DFT results

formula & space group & system & theory & remark & result & experiment \\
\hline
tetragonal Cd3SeTe2 & I4/mmm & - & PET-OMAD-S (machine-learned potential) & - & cell volume per atom 25.6 Å^3/atom & - \\
Hf2PtNiSn2 & R3m & +1.5% biaxial strain in the (0001) plane & PBEsol & - & out-of-plane strain normal to (0001) -1.069 % & - \\
Cd2SeTe & P-4m2 & -2.4% biaxial strain in the (001) plane & PBEsol & - & strain energy 5.272 meV atom⁻¹; mean in-plane stress σ_∥ (positive = tensile) -1.074 GPa & - \\
tetragonal PbZn4S5 & I4/mmm & - & PBE & doubtful & DOS within ~0.2 eV of E_F 0.103 states/eV per atom & - \\
Si8CGe7 & C2 & +1.5% biaxial strain in the (001) plane, other dimensions held & r²SCAN & - & hole effective mass (harmonic mean over directions) 0.196 m0 & - \\
orthorhombic SiGe3O8 & Immm & +3% (001) biaxial strain & PBEsol & - & distance from oxygen to the furthest atom in its first coordination sphere 1.932 Å; out-of-plane strain normal to (001) -0.870 % & - \\
monoclinic RuNi2Cu2 & C2/m & - & PBEsol & - & net magnetic moment μ 0.37 Bohr magnetons per atom & - \\
trigonal CuCdInO3 & P3m1 & - & r²SCAN & - & unit-cell edge length a 3.304 Å; c 7.830 Å; density 7.598 g/cm³; average nearest-neighbor distance 2.202 Å & - \\
orthorhombic HfW3S4O4 & Cmmm & - & MACE-MPA-0 (machine-learned potential) & doubtful: it relaxed to a cell whose proportions differ from the given one's by over 8%; without LO-TO splitting & highest optical phonon frequency at Γ 425 1/cm & - \\
rhombohedral ScAl3O6 & R3 & - & HSE06 & - & calculated band gap 7.21 eV & - \\
orthorhombic Hf3TiC4 & Cmmm & - & MACE-MPA-0 (machine-learned potential) & without LO-TO splitting & highest optical phonon frequency at Γ 729 1/cm & - \\
orthorhombic HfNb3N4 & Imm2 & +1% (100) biaxial strain & PBE & - & DOS within ~0.2 eV of E_F 0.353 states/eV per atom; strain energy 4.282 meV atom⁻¹; mean in-plane stress σ_∥ (positive = tensile) 6.063 GPa & - \\
monoclinic GaAlNP & Pm & - & PBEsol & - & unit-cell edge length a 5.815 Å; unit cell dimension b 3.472 Å; c 6.037 Å; density 3.861 g/cm³; average nearest-neighbor distance 2.039 Å; cell angle beta (conventional cell) 90.19 ° & - \\
monoclinic HfMo2N3 & C2/m & C2/m chemical order, 33% hetero-pairs & PBEsol & - & DOS within ~0.4 eV of E_F 0.343 states/eV per atom & - \\
CsCl-type AgLa & Pm-3m & +2% biaxial strain in the (001) plane & PBEsol & - & calculated band gap 0.00 eV & unstrained AgLa (Pm-3m): band gap = 0 eV (a metal, no gap) \\
cubic TbYNi4 & F-43m & +1% (001) biaxial strain & PET-OMat-S (machine-learned potential) & - & strain energy 1.438 meV atom⁻¹; mean in-plane stress σ_∥ (positive = tensile) 1.468 GPa & - \\
Li2TaNbO6 & R3 & +4.5% uniaxial strain along [1-100] & PBEsol & - & CBM effective mass 0.84 m0 & - \\
alpha-zinc sulfate & - & - & PBEsol & - & unit-cell edge length a 8.614 Å; unit cell dimension b 6.677 Å; c 4.767 Å; density 3.911 g/cm³; average nearest-neighbor distance 1.564 Å & a = 8.588, b = 6.74, c = 4.77 Å (298 K, X-ray powder diffraction, on the paper's own axes), density = 3.8 g/cm³ \\
Cu2Ga2S3Se & C2 & - & GW (G0W0@PBE) & - & calculated min. direct gap 1.069 eV & CuGaS1.5Se0.5 (alloy, I-42d): optical gap = 2.14 eV (temperature not clearly stated, probably 77 K, absorption) \\
WMoN2 & Pmm2 & +3% shear strain between [001] and [100] & MACE-MPA-0 (machine-learned potential) & - & strain energy 4.958 meV atom⁻¹; shear stress σ_s 5.371 GPa & - \\
B2NP & R3m & +2% biaxial strain in the (0001) plane & PET-MAD-S 1.6 (machine-learned potential) & - & lowest zone-center optical phonon frequency (negative if imaginary) 311.1 1/cm & - \\
rock-salt niobium carbide & Fm-3m & - & PBE & - & DOS within ~0.2 eV of E_F 0.370 states/eV per atom; mean carrier speed at the Fermi energy 8.078 10⁵ m/s & - \\
orthorhombic RbZnNiF6 & Imma & - & PBE+U & - & heat of formation -2.45 eV atom⁻¹ & - \\
trigonal Y2InAlN4 & P3m1 & - & PBEsol & doubtful & hole effective mass (harmonic mean over directions) 0.439 m0 & - \\
monoclinic MgCuO2 & Pm & - & PBE & - & unit-cell edge length a 5.274 Å; unit cell dimension b 3.301 Å; c 11.40 Å; density 4.011 g/cm³; average nearest-neighbor distance 1.953 Å; cell angle beta (conventional cell) 90.86 ° & - \\
tetragonal RbNaO & P4/nmm & - & HSE06 & - & calculated band gap 2.00 eV & - \\
HfTiO4 & P21 & - & PBE & - & calculated min. direct gap 2.624 eV & - \\
HfZrTaSe6 & - & 2D sheet & LDA & - & vacuum work function 5.28 eV & - \\
orthorhombic Mg3Zn5O8 & Amm2 & - & HSE06@PBE & - & calculated band gap 3.34 eV & - \\
monoclinic Ni2PAsS2 & P2_1 & +2% (001) biaxial strain & PBE & - & unit-cell edge length a 5.741 Å; unit cell dimension b 5.745 Å; c 5.571 Å; density 5.195 g/cm³; average nearest-neighbor distance 2.262 Å; minimum first-shell distance around As 2.315 Å & - \\
VSn2 & Fddd & +0.8% uniaxial strain along [010] & PBEsol & - & DOS within ~0.4 eV of E_F 0.694 states/eV per atom; strain energy 0.601 meV atom⁻¹; uniaxial tensile stress (negative in compression) 1.174 GPa & - \\
cubic CoRu2 & Fm-3m & cell parameters taken from CoCu2 & optB86b-vdW & - & DOS within ~0.2 eV of E_F 1.526 states/eV per atom; mean carrier speed at the Fermi energy 3.245 10⁵ m/s; spin polarization near the Fermi level -15.47 %; maximum site-projected spin moment 0.820 μB & - \\